Computed values

Q: What does r²SCAN+D4 give for P6S3 (C2/c)?
A: The energy of formation is 0.15 eV per atom.
In experiments on P6S3 (phase not stated), the formation enthalpy is -0.1796 eV/atom (298 K).

Task: estimate the r²SCAN result for brownmillerite Co2Sr2O5 (Ima2).
Answer: energy of formation -2.10 eV per atom

Q: What does GGA-PBE give for ScFe2Co (R-3m)?
A: The energy of formation is -0.21 eV per atom.

Q: What does r²SCAN+rVV10 give for TaPb7S2 (P-3m1)?
A: The energy of formation is -0.39 eV per atom.

Q: What does r²SCAN+rVV10 give for ordered KMg0.5Cd1.5Bi2 (P-4m2)?
A: The energy of formation is -0.30 eV per atom.

Q: What does GGA-PBE give for Au3Ho (Pmma)?
A: The energy of formation is -0.71 eV per atom.

Task: estimate the HSE06+D3 result for Hg3Tl2Se3S (P-1).
Answer: energy of formation -0.32 eV per atom

Q: What does r²SCAN give for Sc2CoIr5B2 (P4/mbm)?
A: The energy of formation is -0.75 eV per atom.

Q: What does GGA-PBE give for ScYH4 (P4/mmm)?
A: The energy of formation is -0.68 eV per atom.

Task: estimate the r²SCAN+rVV10 result for double perovskite OsCrCa2O6.
Answer: energy of formation -2.49 eV per atom

Task: estimate the r²SCAN result for AuCa2LiN2 (P42/mnm).
Answer: energy of formation -0.76 eV per atom

Task: estimate the r²SCAN result for Li2ClF (P4/mmm).
Answer: energy of formation -2.43 eV per atom

Task: estimate the r²SCAN result for AgP2O6 (Pbam).
Answer: energy of formation -1.78 eV per atom

Task: estimate the HSE06 result for WTiK2O6 (P4mm).
Answer: energy of formation -2.45 eV per atom

Task: estimate the GGA-PBE result for Zn2N2H14B2 (P1).
Answer: energy of formation -0.17 eV per atom

Q: What does r²SCAN+rVV10 give for γ-molybdenum(IV) telluride?
A: The energy of formation is -0.29 eV per atom.
Measurements on MoTe2 (P21/m) find a formation enthalpy of -84 kJ/mol (powder, 298.15 K, quoted from O'Hare and Hope).